Calculated properties

compound  space group  case  method  remark  theoretical E_gap [eV]  experiment
DyCo2Ge2  I4/mmm, tetragonal  -  HSEsol  -  0.00  -
MoCoP(100) slab  Pnma, orthorhombic  5.7 Å thick film  PBEsol+DMFT  -  0.00  -
ordered Sn0.4Si0.2Ge0.4(010) slab  C2/m, monoclinic  7.6 Å thick film  r2SCAN+rVV10  -  0.00  -
La2YScO6  P-6m2, hexagonal  -  B1WC  -  2.96  -
Ti5GeSb2  I4/mcm, tetragonal  -  HSE06  -  0.00  -
HfFe4Ge6  I-42m, tetragonal  -  HSE06  -  0.72  -
AgCu3  Imma, orthorhombic  -  mBEEF  -  0.00  -
ordered Sn0.2Ge0.4Si0.4  C2/m, monoclinic  -  LDA  -  0.00  -
PbZrO3(100) slab  P2_1/c, monoclinic  13.9 Å thick film  HSE06  -  3.94  -
ordered PbSnSTe0.75Se0.25  Cm, monoclinic  -  HSE06  doubtful: the cells may differ in a second way, such as a distortion that only some of them made, so their differences needn't come from the stated change  0.71  -
Sc3Ni3LiZn2Al3  Imm2, orthorhombic  -  HSE06  -  0.00  -
EuCd2Sb2  P-3m1  -  HSE06  doubtful  0.29  band gap = 0.52 eV (4 K, infrared transmission edge)
Al2InAs3  Cmc2_1, orthorhombic  -  TASK  -  2.38  -
ordered SrPtGa0.5Al0.5(110) slab  Ibam, orthorhombic  11.4 Å thick film  BEEF-vdW  -  0.00  -
Sn2PtS6  C2/m, monoclinic  sheet, layer number N = 1  HSE12s  -  2.46  -
Sc6MnGa5  Immm, orthorhombic  -  HSE06  -  0.00  -